AcAgOSe (space group P4/nmm, tetragonal), +1.5% (110) biaxial strain | DFT-HSE06 | calculated smallest direct gap 1.920 eV
B3As2Sb (space group Imm2, orthorhombic) | DFT (LDA) | calculated smallest direct gap 1.368 eV
ordered Hg0.5Zn0.5Te (space group P-4m2, tetragonal) | DFT-r2SCAN | calculated smallest direct gap 0.468 eV
Al2BP2As (space group I-4m2, tetragonal), ε_[100] = +2%, uniaxial | TASK | calculated smallest direct gap 1.233 eV
francium lutetium sulfide (FrLuS2) (space group P6_3/mmc, hexagonal) | DFT (LDA) | calculated smallest direct gap 1.999 eV
ordered Mg0.75Hg0.25Te (space group Pm, monoclinic) | evGW0@r2SCAN | calculated smallest direct gap 2.234 eV
CaFe2O4-type strontium indate, ε_[001] = +1.2%, uniaxial | DFT-HSE06 | calculated smallest direct gap 3.533 eV; vs expt.: unstrained SrIn2O4 (orthorhombic, Pnma): band gap 3.8 eV (powder, UV-vis diffuse reflectance)
Cd5SSe3Te (space group R3m, rhombohedral), ε_[11-20] = +2.4%, uniaxial | DFT-HSE06 | calculated smallest direct gap 0.735 eV | energy relative to the unstrained cell 2.403 meV/atom | uniaxial stress, positive in tension 1.089 GPa
ordered Mg0.5Cd0.5S (space group I-42d, tetragonal) | r2SCAN50 | calculated smallest direct gap 5.738 eV
ordered Sr0.5Ca0.5O (space group R-3m, rhombohedral) | DFT-HSE06 | calculated smallest direct gap 5.192 eV
lead bromide (PbBr3) (space group C2/m, monoclinic) | evGW0@PBEsol | calculated smallest direct gap 3.639 eV
silver zinc vanadium oxide (AgZnVO4) (space group I-4, tetragonal) | DFT-HSE06 | calculated smallest direct gap 4.114 eV
BeS (space group P42/mnm), +1% uniaxial strain along [001] | DD-r2SCANH | calculated smallest direct gap 5.576 eV
BaCaH2O2At2 (space group Cm, monoclinic) | DFT-r2SCAN | calculated smallest direct gap 3.417 eV
ordered Cd0.6Hg0.4Te (space group R3m, rhombohedral) | DFT-HSE06 | calculated smallest direct gap 0.634 eV
In3AlAsSb3 (space group R3m, rhombohedral) | DFT-HSE06 | calculated smallest direct gap 0.151 eV